Computed values

Formula, Symmetry, System, Theory, Remark, Result, experimental value
Nb3ZrC3, R3m, P = 3 GPa, r²SCAN, -, change in volume -1.318 %, -
BiLi4Cs2Sb, Pmm2, -, r²SCAN, doubtful, mean electronic relative permittivity 6.034; long-wavelength refractive index (mean over directions) 2.456, -
AlCuCoTi, Pmmm, -, PET-OMat-S (machine-learned potential), -, lowest optical phonon at the zone centre (negative if imaginary) 94.55 cm⁻¹, -
ScAl2CrN, P4/mmm, -, GGA-PBEsol, doubtful, largest spin moment on one atom 0.677 μB, -
CuW2Ta2, C2/m, in the Ta2W2Mo lattice, r²SCAN, without LO-TO splitting, top optical phonon 181 cm-1, -
PbGaO3, P-31m, -, LAK, doubtful: it includes the strain energy of another functional's geometry, energy of formation -1.50 eV/atom, -
ZnMgPoTe, Cc, -, r²SCAN, without LO-TO splitting, top optical phonon 254 cm-1, -
Nb3VC2N2, P4/mmm, -, PET-OMat-S (machine-learned potential), -, volume 10.8 Å³/atom, -
Li4CuNBrCl, Imm2, -, r²SCAN, -, longest distance from Li to its first shell of neighbours 1.993 Å, -
Hf3Si3N8, R-3m, -, vdW-DF3-opt2, -, volume 10.8 Å³/atom, -
AuCuLa2, Amm2, -, HSE, -, density of states within about 0.2 eV of the Fermi level 0.610 states/eV per atom; mean Fermi velocity 3.916 10⁵ m/s, -
SnInHf4N2, P-6m2, -, DFT-LDA, -, density of states within about 0.2 eV of the Fermi level 0.353 states/eV per atom, -
AgYCaSe3, Cmcm, in the SrYAgSe3 lattice, HSE, -, theoretical smallest direct gap 2.372 eV, -
Ga3AlGeO8, Cm, -, r2SCAN+rVV10, -, theoretical band gap 3.44 eV, -
In2S3, R-3c, at 4 GPa, N12, -, volume 20.7 Å³/atom, In2S3 (R-3c) at ambient pressure: volume 21.83 Å³/atom (diffraction)
MgIn2SnN4, I-42m, -, r²SCAN, doubtful, mean electronic relative permittivity 7.049; long-wavelength refractive index (mean over directions) 2.655, -
InSc, P4/mmm, -, DFT-LDA, -, energy of formation -0.55 eV/atom, -
Ta10SiGe, C2/m, -, GGA-PBEsol, -, mean distance from Ge to its 14 nearest neighbours 2.979 Å; mean distance from Si to its 14 nearest neighbours 2.973 Å, -
CrMoAu10, C2/m, -, GGA-PBEsol, doubtful, net moment 0.25 μB/atom, -
ordered CaSe0.8Te0.2, Immm, -, r²SCAN, -, volume 27.4 Å³/atom, -
Cu8VNb, Cmmm, -, PET-OMat-S (machine-learned potential), -, energy of formation 0.05 eV/atom, -
SnMo5, P2/m, -, PET-MAD-S 1.6 (machine-learned potential), -, volume 16.4 Å³/atom, -
ordered In0.5Ga0.5P0.5Sb0.5, Pm, -, GGA-PBEsol, -, volume 26.8 Å³/atom, -
Ga2In2BAs5, I-4m2, +1.5% uniaxial deformation along [110], GAM, without LO-TO splitting, top optical phonon 508 cm-1, -